{"compound": "Cd3Hg2S3Te2", "space_group": "I-4m2", "system": "-1.2% uniaxial strain along [001]", "method": "SevenNet-0 (machine-learned potential)", "total energy per atom referenced to zero strain [meV per atom]": 0.293, "uniaxial stress (tension positive) [GPa]": -0.253}
{"compound": "LuZrN₂", "space_group": "P4/mmm, #123", "method": "HSE", "calculated bandgap energy [eV]": 0.00}
{"compound": "Hf₂FeIn", "space_group": "P4/mmm, #123", "method": "GGA-PBEsol", "bulk modulus B0 [GPa]": 127}
{"compound": "ordered CuInSe₁.₇₅S₀.₂₅", "space_group": "Imm2, #44", "method": "mBJ", "calculated Eg (direct) [eV]": 0.383}
{"compound": "RbPbBi", "space_group": "P6₃mc, #186", "method": "N12", "bulk modulus B0 [GPa]": 16}
{"compound": "EuLiTeF", "space_group": "P4/nmm", "method": "GGA-PBEsol", "single-crystal elastic constant C44 [GPa]": 33.40, "largest local spin magnetic moment μ_spin [μB]": 6.774, "νH": 0.247, "polycrystalline longitudinal elastic wave velocity vl [km/s]": 3.610, "polycrystalline shear wave velocity [km/s]": 2.093, "Debye temperature from elastic constants [K]": 251.9}
{"compound": "SrEu₂Al₆Ge₆", "space_group": "P3̄1m, #162", "method": "PET-OMat-S (machine-learned potential)", "formation enthalpy [eV per atom]": -0.42}
{"compound": "AuCu3-type NpGa₃", "method": "DFT-LDA", "total magnetic moment per atom [μB/atom]": 0.00}
{"compound": "C₁₀H₆Cl₂N₂S₂", "space_group": "P1̄, #2", "method": "optB88-vdW", "remark": "doubtful", "reciprocal of the direction-averaged inverse hole effective mass [m_0]": 8.142}
{"compound": "HfCu₄Zn", "space_group": "F4̄3m, #216", "method": "r²SCAN", "V/N [Å3/atom]": 13.5}
{"compound": "MgSc₃Ni₂", "space_group": "P4/mmm, #123", "method": "r²SCAN", "electronic DOS in a window of about ±0.2 eV centered on the Fermi energy [states/eV per atom]": 0.721}
{"compound": "GeSi₁₃", "space_group": "Cm, #8", "system": "+1.6% uniaxial strain along [010], other dimensions held", "method": "GGA-PBEsol", "calculated Eg (direct) [eV]": 0.694}
{"compound": "GaB₄As₃P₂", "space_group": "R3m, #160", "method": "GFN1-xTB (tight binding)", "calculated bandgap energy [eV]": 0.00}
{"compound": "Pd₅Ag₂As", "space_group": "I4/mmm, #139", "method": "r²SCAN", "lattice constant a [Å]": 4.211, "c-axis length [Å]": 14.11, "crystallographic density Dx [g cm⁻³]": 10.92, "mean nearest-neighbour distance [Å]": 2.701, "distance from arsenic to the closest atom in its first coordination shell [Å]": 2.661, "d_max from As to its first coordination shell [Å]": 2.978}
{"compound": "Mn₂AlB₂ MAB phase", "space_group": "Cmmm, #65", "method": "HSE", "electronic DOS in a window of about ±0.2 eV centered on the Fermi energy [states/eV per atom]": 0.102, "near-EF spin polarization [%]": 99.25, "largest local spin magnetic moment μ_spin [μB]": 0.625, "observed": "ordered moment 0.71 μB (for Mn, 1.6 K, neutron powder diffraction)"}
{"compound": "TaMnAl2", "space_group": "P4/mmm", "system": "on the lattice of VMnAl2", "method": "r²SCAN", "total magnetic moment per atom [μB/atom]": 0.73}
{"compound": "Y₄CoPtPd", "space_group": "P2/m, #10", "method": "HSE", "formation enthalpy [eV per atom]": -0.65}
{"compound": "V₂CrMn", "space_group": "P4/mmm, #123", "method": "rSCAN", "calculated bandgap energy [eV]": 0.00}
{"compound": "C₂₆H₁₀F₄S₄", "space_group": "P2₁/c, #14", "system": "at 0.5 GPa", "method": "rVV10", "V/N [Å3/atom]": 10.9, "observed": "C26H10F4S4 (P21/c) at ambient pressure: volume 11.46 Å³/atom (113 K, diffraction)"}
{"compound": "ScTi5N6", "space_group": "C2/m", "method": "r²SCAN", "electronic DOS in a window of about ±0.4 eV centered on the Fermi energy [states/eV per atom]": 0.381}
{"compound": "BaLi₂HfSe₄", "space_group": "I4̄2m, #121", "method": "PET-OMAD-S (machine-learned potential)", "formation enthalpy [eV per atom]": -1.42}
{"compound": "1T-NbS₂", "system": "-1.5% uniaxial strain along [0001]", "method": "GFN1-xTB (tight binding)", "remark": "doubtful: it relaxed to a cell whose proportions differ from the given one's by over 8%", "electronic DOS in a window of about ±0.2 eV centered on the Fermi energy [states/eV per atom]": 1.143, "average vF [10⁵ m/s]": 1.987, "total energy per atom referenced to zero strain [meV per atom]": 2.289, "uniaxial stress (tension positive) [GPa]": -2.671}
{"compound": "Ag", "space_group": "Im-3m", "method": "SevenNet-l3i5 (machine-learned potential)", "V/N [Å3/atom]": 18.2, "observed": "Ag (Fm-3m): volume 16.87 Å³/atom (diffraction)"}
{"compound": "Ag₂Te₃", "space_group": "R3̄m, #166", "method": "optPBE-vdW", "V/N [Å3/atom]": 26.9}
{"compound": "C2H4O2SSe", "space_group": "Pc", "system": "at 3 GPa", "method": "DFT-LDA", "average electron effective mass [m_0]": 0.85}
{"compound": "Cu₄Sn", "space_group": "R3̄m, #166", "method": "HSE", "calculated bandgap energy [eV]": 0.00}
{"compound": "Hf₅FeZn₄", "space_group": "P4/mmm, #123", "method": "GGA-PBEsol", "remark": "without LO-TO splitting", "highest phonon wavenumber at q = 0 (without LO–TO splitting) [cm^-1]": 197}
{"compound": "TlCu2InCl6", "space_group": "R-3", "method": "GW (G₀W₀@r2SCAN)", "calculated bandgap energy [eV]": 2.76}
{"compound": "CoNiV2P4", "space_group": "P-3m1", "method": "GGA-PBEsol", "formation enthalpy [eV per atom]": -0.74}
{"compound": "InSH", "space_group": "Pm, #6", "method": "r2SCAN+D3(BJ)", "formation enthalpy [eV per atom]": -0.49}
{"compound": "Zr₃Rh₃Al₂Ga", "space_group": "Amm2, #38", "method": "GGA-PBEsol", "formation enthalpy [eV per atom]": -0.86}
{"compound": "La2Ni4CuSi3", "space_group": "P-4m2", "system": "-1% biaxial strain in the (110) plane", "method": "DFT-LDA", "electronic DOS in a window of about ±0.2 eV centered on the Fermi energy [states/eV per atom]": 0.693}